Formula  Symmetry  Case  Functional  Remark  Result  experiment
ordered Hf₀.₂₅Zr₀.₅Ti₀.₂₅O₂  #6  -  GLLB-SC  -  hole conductivity effective mass (directional harmonic mean) 4.077 m_e  -
ordered Si₀.₅Ge₀.₅  #166  -  GW (G0W0 from PBEsol)  -  calculated Eg^dir 1.567 eV  -
CuInO₆Sn₂  #25  +2.4% uniaxial strain along [001]  MACE-MPA-0 (machine-learned potential)  -  E(ε) − E(0) 2.227 meV atom⁻¹; σ_uniaxial (tensile > 0) 2.047 GPa  -
TaSbO5  P2/m  +2.4% biaxial strain in the (001) plane, other dimensions held  DFT (PBEsol)  -  ⟨dNN⟩ 1.970 angstrom; shortest bond length from Sb to its first coordination sphere 1.951 angstrom; d_max from Sb to its first coordination shell 2.102 angstrom  -
ordered PtSi₀.₂₅Ge₀.₇₅  #6  +2% biaxial strain in the (100) plane  PET-OMAD-S (machine-learned potential)  -  volume per atom 16.0 Å3/atom  -
ordered NiGe₀.₅Si₀.₅  #26  -3% biaxial strain in the (001) plane  DFT (PBEsol)  -  a-axis length 3.321 angstrom; b lattice parameter 5.456 angstrom; c lattice constant 5.371 angstrom; mass per unit volume 7.444 g cm⁻³; ⟨dNN⟩ 2.289 angstrom; shortest bond length from Ni to its first coordination sphere 2.265 angstrom  -
Pb2SSe  P4/nmm  +2.25% shear strain between [100] and [001]  DFT (LDA)  -  wavenumber of the lowest-lying optical phonon at the Brillouin zone centre (negative if imaginary) 27.65 cm-1  -
Co₃Ge₂SiTi₃  #174  -1.5% biaxial strain in the (10-10) plane  DFT (PBEsol)  -  c lattice constant 3.673 angstrom; mass per unit volume 7.075 g cm⁻³; ⟨dNN⟩ 2.386 angstrom; shortest bond length from Si to its first coordination sphere 2.277 angstrom; d_max from Si to its first coordination shell 2.552 angstrom; strain component in the direction normal to (101̄0) 1.380 %  -
palladosilicide (Pd₂Si)  -  at 5 GPa  DFT (PBE)  -  volume per atom 14.1 Å3/atom  Pd2Si (P-62m) at ambient pressure: volume = 13.94 Å³/atom (diffraction)
ordered NbS₁.₅Se₀.₅  #156  -  rev-vdW-DF2  -  average DOS within approximately ±0.2 eV of the Fermi level 0.902 states/eV per atom  -
Al₄O₉V₂  #55  -  DFT (r2SCAN)  -  largest on-site spin moment 1.860 Bohr magnetons  -
alpha-cristobalite O₂Si  #92  at 1.5 GPa  PET-OMat-S (machine-learned potential)  -  volume per atom 14.1 Å3/atom  O2Si (P41212) at ambient pressure: volume = 14.11 Å³/atom (10 K, diffraction)
B2 NiAl  Pm-3m  -  DFT (PBEsol)  -  average DOS within approximately ±0.2 eV of the Fermi level 0.414 states/eV per atom; average Fermi velocity 7.345 10⁵ m/s; G_VRH 77.83 GPa; Hill-averaged Young's modulus 203.2 GPa; elastic stiffness coefficient c11 222.9 GPa; elastic stiffness coefficient c12 149.2 GPa  shear modulus = 71.5 GPa (polycrystal, 295 K), Young's modulus = 188 GPa, C11 = 204.6 GPa (single crystal), C12 = 143.2 GPa (B2)
FeSb₂  #140  -  DFT (PBEsol)  -  average DOS within approximately ±0.2 eV of the Fermi level 0.835 states/eV per atom; largest on-site spin moment 1.473 Bohr magnetons  -
Fe₂MnPd₅Pt₄  #47  -  LAK  -  average DOS within approximately ±0.4 eV of the Fermi level 0.517 states/eV per atom; degree of spin polarisation around EF -36.32 %; largest on-site spin moment 4.059 Bohr magnetons  -
NZr  #194  -  DFT (PBEsol)  -  E_f -1.93 eV per atom  NZr (Fm-3m): formation enthalpy = -87 kcal/mol (298 K)
InO₃Y  #155  -  DFT (r2SCAN)  -  volume per atom 13.7 Å3/atom  InO3Y (P63cm): volume = 13.86 Å³/atom (diffraction)
ordered Bi₂Te₁.₅Se₁.₅  -  two-dimensional structure  HSE06@PBE  -  calculated Eg^dir 1.751 eV  -
hexagonal-diamond Ge  #194  -  GFN1-xTB (tight binding)  -  G_VRH 30.96 GPa; Hill-averaged Young's modulus 80.93 GPa; elastic stiffness coefficient c11 114.5 GPa; elastic stiffness coefficient c12 55.37 GPa; elastic stiffness coefficient c13 40.53 GPa; elastic stiffness coefficient c33 127.1 GPa  Ge (Fd-3m): shear modulus = 55.7 GPa (isotropic average), Young's modulus = 131.9 GPa (298 K)
CdMn₄O₈V  #5  -  PBE+U  -  a-axis length 20.14 angstrom; b lattice parameter 6.355 angstrom; c lattice constant 5.543 angstrom; cell angle beta (conventional cell) 99.30 deg  -
Pd3Ga2Sn2  Cm  -  DFT (PBE)  -  average first-shell bond length around the Pd site 2.769 angstrom  -
CdO₂Pb  #99  -  DFT (LDA)  -  volume per atom 16.6 Å3/atom  -
ordered Ge₀.₅Si₂.₅N₄  #6  +0.5% biaxial strain in the (010) plane  DFT (PBEsol)  -  d_max from Si to its first coordination shell 1.763 angstrom; strain component in the direction normal to (010) -0.209 %  -
WSiGe  P3212  +1.5% uniaxial strain along [0001], other dimensions held  DFT (r2SCAN)  without LO-TO splitting  highest-frequency Γ mode without LO–TO splitting 342 cm-1  -
NbW  #65  -  DFT (LDA)  -  average DOS within approximately ±0.2 eV of the Fermi level 0.640 states/eV per atom; average Fermi velocity 7.371 10⁵ m/s  -
AgF₂Na  #166  -  DFT (PBEsol)  -  elastic stiffness coefficient c11 68.70 GPa; elastic stiffness coefficient c12 44.25 GPa; elastic stiffness coefficient c13 56.56 GPa; elastic stiffness coefficient c33 104.5 GPa; elastic stiffness coefficient c44 -1.40 GPa  -
LaO₆Sn₂Ta  #12  -  SevenNet-l3i5+D3(BJ) (machine-learned potential)  -  wavenumber of the lowest-lying optical phonon at the Brillouin zone centre (negative if imaginary) -76.34 cm-1  -
CrCuS₄Ti  #74  -  DFT (LDA)  -  magnetic moment per atom 0.42 μB per atom  -
CdLa₂MoO₆  #148  -2% biaxial strain in the (0001) plane  DFT (PBEsol)  -  volume per atom 13.4 Å3/atom  -
3C-CSi  -  -1.2% uniaxial strain along [001]  WC  -  CBM effective mass 0.29 m_e  unstrained CSi (zincblende, F-43m): electron mass = 0.31 m_e
Gd2O2S  I4/mmm  -  DFT (PBEsol)  -  magnetic moment per atom 2.80 μB per atom  -
C₃Mo₂W  #187  -  DFT (PBEsol)  -  volume per atom 10.2 Å3/atom  -